{"formula": "Cl4CsMnRb", "sg": "No. 107", "case": "alternating spin-up and spin-down (001) planes", "xc": "PBE", "highest spin moment of any atom [μ_B]": 4.469, "energy relative to the FM-initialized state [meV per Mn atom]": -0.31}
{"formula": "AlF9MnSr2", "sg": "No. 4", "xc": "r2SCAN", "highest spin moment of any atom [μ_B]": 4.590}
{"formula": "CaNdO6TaZn", "sg": "No. 216", "xc": "PBE", "highest spin moment of any atom [μ_B]": 2.975}
{"formula": "CrBr3", "case": "sheet, +1% biaxial strain in its plane", "xc": "HSE06", "highest spin moment of any atom [μ_B]": 2.994}
{"formula": "F10TiTlV2", "sg": "No. 43", "xc": "r2SCAN", "highest spin moment of any atom [μ_B]": 2.060}
{"formula": "HfO8Ti2V", "sg": "No. 6", "case": "[100] axis strained uniaxially by +0.8%", "xc": "r2SCAN", "highest spin moment of any atom [μ_B]": 0.784, "energy difference ΔE with respect to the unstrained lattice [meV per atom]": 0.311, "σ_uniaxial (tensile > 0) [GPa]": 1.226}
{"formula": "Br2Mn", "sg": "No. 12", "case": "P = 1.5 GPa", "xc": "PBE", "highest spin moment of any atom [μ_B]": 4.270, "observed": "Br2Mn (trigonal, P-3m1) at ambient pressure: ordered moment = 5 μB (for Mn, 1.35 K)"}
{"formula": "K2MnGe2O6", "sg": "C2221", "xc": "PBE+U", "highest spin moment of any atom [μ_B]": 4.580}
{"formula": "FeTe", "case": "nanosheet, at the lattice parameters of FeSe", "xc": "WC", "highest spin moment of any atom [μ_B]": 1.890}
{"formula": "Al8Lu2V", "sg": "No. 123", "xc": "PBE", "highest spin moment of any atom [μ_B]": 0.160}
{"formula": "Cr2K4O7Rb2", "sg": "No. 14", "xc": "PBE+U", "highest spin moment of any atom [μ_B]": 1.940}
{"formula": "Hf2Ni7V", "sg": "No. 2", "xc": "PBE", "highest spin moment of any atom [μ_B]": 0.000}
{"formula": "Cl4LiV", "sg": "No. 109", "xc": "PBE", "highest spin moment of any atom [μ_B]": 1.802}
{"formula": "BaLaO6RuSr", "sg": "No. 146", "case": "-4.5% (0001) biaxial strain", "xc": "PBE", "highest spin moment of any atom [μ_B]": 1.528, "energy difference ΔE with respect to the unstrained lattice [meV per atom]": 17.27, "direction-averaged in-plane stress σip (positive for tension) [GPa]": -3.967}
{"formula": "SrNi2Al2O6", "sg": "I4/mcm", "xc": "r2SCAN", "highest spin moment of any atom [μ_B]": 1.670}
{"formula": "CuMnV2O6", "sg": "R3", "xc": "r2SCAN", "highest spin moment of any atom [μ_B]": 4.390}
{"formula": "KO6TaTi2", "sg": "No. 99", "case": "at the lattice parameters of KSc2TaO6", "xc": "HSEsol", "highest spin moment of any atom [μ_B]": 1.200}
{"formula": "CoF11LiZr2", "sg": "No. 12", "xc": "r2SCAN", "highest spin moment of any atom [μ_B]": 2.790}
{"formula": "hexagonal Gd2O3", "sg": "No. 164", "case": "[1-100] axis strained uniaxially by -4.5%", "xc": "PBEsol", "highest spin moment of any atom [μ_B]": 6.752, "energy difference ΔE with respect to the unstrained lattice [meV per atom]": 10.20, "σ_uniaxial (tensile > 0) [GPa]": -5.416}
{"formula": "MnSe", "sg": "No. 166", "case": "+1% (0001) biaxial strain", "xc": "PBEsol+U", "highest spin moment of any atom [μ_B]": 4.495}
{"formula": "CdCs4F12Ni3", "sg": "No. 166", "xc": "rSCAN", "highest spin moment of any atom [μ_B]": 1.745}
{"formula": "Cr3MnSi4", "sg": "No. 146", "case": "+0.8% (0001) biaxial strain", "xc": "LDA", "remark": "doubtful", "highest spin moment of any atom [μ_B]": 0.303}
{"formula": "BaCaMn2O6", "sg": "No. 123", "case": "+1.5% (001) biaxial strain", "xc": "PBE", "remark": "not the ground state", "highest spin moment of any atom [μ_B]": 2.449, "energy difference ΔE with respect to the unstrained lattice [meV per atom]": 4.671, "direction-averaged in-plane stress σip (positive for tension) [GPa]": 4.020}
{"formula": "CrN", "sg": "I4/mmm", "case": "at 2.5 GPa", "xc": "r2SCAN", "highest spin moment of any atom [μ_B]": 2.308, "observed": "CrN (orthorhombic antiferromagnetic, Pnma) at ambient pressure: ordered moment = 2.36 μB (for Cr, neutron diffraction)"}
{"formula": "FeF2", "sg": "P42/mnm", "xc": "PBE", "remark": "doubtful: the run may have ended in a false, metastable or unconverged electronic or spin state", "highest spin moment of any atom [μ_B]": 3.434, "observed": "ordered moment = 4 μB (for Fe, 23 K)"}
{"formula": "Fe4SiO8", "sg": "P-1", "xc": "PBE+U", "highest spin moment of any atom [μ_B]": 4.300}
{"formula": "CuCrMnO4", "sg": "Imma", "xc": "r2SCAN", "highest spin moment of any atom [μ_B]": 4.230}
{"formula": "Br6K3Mo", "sg": "No. 225", "case": "at the lattice parameters of K3MoCl6", "xc": "HSE06@PBE", "highest spin moment of any atom [μ_B]": 2.257}
{"formula": "CHgRu3", "sg": "No. 221", "xc": "PBEsol", "remark": "doubtful", "highest spin moment of any atom [μ_B]": 0.004}
{"formula": "LiNiO7P2", "sg": "No. 5", "case": "+1.6% (100) biaxial strain", "xc": "r2SCAN", "highest spin moment of any atom [μ_B]": 1.036, "energy difference ΔE with respect to the unstrained lattice [meV per atom]": 3.620, "direction-averaged in-plane stress σip (positive for tension) [GPa]": 3.507, "density of states within about 0.4 eV of the Fermi energy [states/eV per atom]": 0.328, "spin polarisation in the vicinity of the Fermi level [%]": 15.57}
{"formula": "O4TaV", "sg": "No. 31", "case": "at the lattice parameters of TaNbO4", "xc": "PBEsol", "remark": "doubtful", "highest spin moment of any atom [μ_B]": 1.354}
{"formula": "As2Co2IrNi", "sg": "No. 189", "xc": "LDA", "highest spin moment of any atom [μ_B]": 0.459}